## L12 YPd$_{3}$
PET-OMAD-S (machine-learned potential) results
volume: 16.7 Å³ per atom
experiment: volume = 16.83 Å³/atom (diffraction)

## AgAlSTe in Cc, P1 order with 67% unlike pairs
SevenNet-l3i5 (machine-learned potential) results
volume: 26.2 Å³ per atom

## Ta$_{5}$CN$_{4}$ in No. 166, 3 GPa
DFT-r2SCAN results
volume: 10.7 Å³ per atom

## BaSrLa$_{2}$N$_{2}$O$_{2}$ in No. 160, ordered R3m structure with 30% unlike-atom pairs
SevenNet-l3i5 (machine-learned potential) results
volume: 19.5 Å³ per atom